aluminum niobate (#13) / B3PW91 / theoretical band gap: 5.04 eV
InGaAsSb (Pmm2), -4.5% uniaxial strain along [100] / CAM-B3LYP (remark: doubtful: the step to a band edge, which was taken from another method's bands, may not hold here) / theoretical band gap: 2.44 eV
GaAl$_2$BP$_4$ (#156) / LDA / theoretical band gap: 0.74 eV
CdIn$_2$SiAs$_4$ (#121) / DD-RSH-CAM / theoretical band gap: 0.90 eV
TaV$_2$CN$_2$ (#8) / LDA / theoretical band gap: 0.00 eV
Y$_3$Au$_2$Zn (#123) / AM05 / theoretical band gap: 0.00 eV
In$_2$Y$_6$Ga$_3$Si (#107) / HSE06 / theoretical band gap: 0.00 eV
VTa$_2$B$_2$ (#127), on the lattice of VMo2B2 / PBEsol / theoretical band gap: 0.00 eV
ordered Sr$_{0.5}$Ca$_{0.5}$O (#141), +3% uniaxial strain along [110], other dimensions held / HSE06 / theoretical band gap: 4.95 eV
ordered Ba$_2$Si$_{0.5}$Ge$_{0.5}$S$_2$Se$_2$ (#6) / DD-RSH-CAM / theoretical band gap: 3.89 eV
H$_2$HgNCl (#51), -1% uniaxial strain along [010] / HSE06+D3 / theoretical band gap: 3.89 eV
ordered MgS$_{0.5}$Se$_{0.5}$ (#122) / MN15 / theoretical band gap: 5.17 eV
Ag$_3$InAl$_2$Se$_6$ (#82) / HSE06 / theoretical band gap: 1.79 eV
V$_2$Sn (#139), at 9 GPa / HSE06 / theoretical band gap: 0.00 eV
Sr$_2$PtCuP$_2$ (#38) / LDA / theoretical band gap: 0.00 eV
SrNbNO$_2$ (#99) / SCAN+rVV10 / theoretical band gap: 1.68 eV [experiment: SrNbNO2 (alloy, I4/mcm): band gap = 1.9 eV (optical absorption edge)]
ordered Sr$_2$AsCl$_{0.5}$Br$_{0.5}$ (#10) / r²SCAN+rVV10+SOC / theoretical band gap: 1.53 eV
CsTiO$_6$Cl (#149) / PBEsol+DMFT / theoretical band gap: 3.15 eV
Ca2CdZn3Se6 (P3m1) / HISS / theoretical band gap: 2.55 eV
Pb$_2$SnSe$_3$ (#59) / LDA / theoretical band gap: 0.00 eV [experiment: Pb2SnSe3 (alloy, Fm-3m): band gap = 0.1 eV (film, doped, 2 K, infrared Landau-level magneto-spectroscopy)]
AlAuOSe (#67) / r2SCAN / theoretical band gap: 0.00 eV
Sr$_3$Bi$_2$Se$_6$ (#166), -1% uniaxial strain along [1-100] / LDA / theoretical band gap: 0.60 eV
ordered InP$_{0.5}$As$_{0.25}$Sb$_{0.25}$ (#115) / MGGAC / theoretical band gap: 0.94 eV
CrNb2CN2 (Immm), -3% biaxial strain in the (010) plane / HSE06 / theoretical band gap: 0.00 eV
lithium tetraiodoaluminate (#82), -1.5% biaxial strain in the (100) plane / r²SCAN+D3(BJ)-ATM / theoretical band gap: 4.03 eV
InGa$_2$P$_2$As (#119), at 3 GPa / PBEsol / theoretical band gap: 0.90 eV
YPd2P2 (P4/mmm) / HSE03+SOC / theoretical band gap: 0.00 eV
manganese thiochromite (#2), on the lattice of MnCr2Se4 / HSEsol (remark: doubtful) / theoretical band gap: 2.15 eV
ordered Ga$_{0.25}$Al$_{0.75}$N (#215), +1.5% biaxial strain in the (001) plane / GW (G0W0@r²SCAN) / theoretical band gap: 4.81 eV [experiment: Ga0.25Al0.75N (alloy, P63mc): band gap = 5.2 eV (film, doped, 295 K, photoluminescence)]
In3Ga3SSe5 (Cm), +1.5% biaxial strain in the (001) plane, other dimensions held / HSE06+D3(BJ) / theoretical band gap: 1.43 eV
Ba3Ca (Pm-3m), on the lattice of Ba3Sr / PBEsol / theoretical band gap: 0.00 eV
Ti$_7$MnGe$_4$ (#12) / LDA / theoretical band gap: 0.00 eV